Q: What does r²SCAN+D3(BJ) give for Mo$_{2}$S$_{8}$Ti (P$\bar{3}$m1) (external pressure of 3 GPa) (remark: doubtful: the cell's symmetry or starting geometry may have kept it from a lower structure)?
A: The atomic volume is 19.4 Å³ per atom.

Task: estimate the r²SCAN+rVV10 result for PtSe$_{3}$Sn (C2/m).
Answer: atomic volume 26.8 Å³ per atom

Measurements on unstrained SrZnO2 (Pnma) find a volume of 13.90 Å³/atom (diffraction).
Q: What does r²SCAN give for SrZnO2 (R-3m) (+1% biaxial strain in the (10-10) plane)?
A: The atomic volume is 19.1 Å³ per atom.

Q: What does GGA-PBEsol give for CoNi$_{3}$Sn$_{6}$Y (Cm) ((001) biaxial strain, ε = -3%)?
A: The atomic volume is 18.6 Å³ per atom.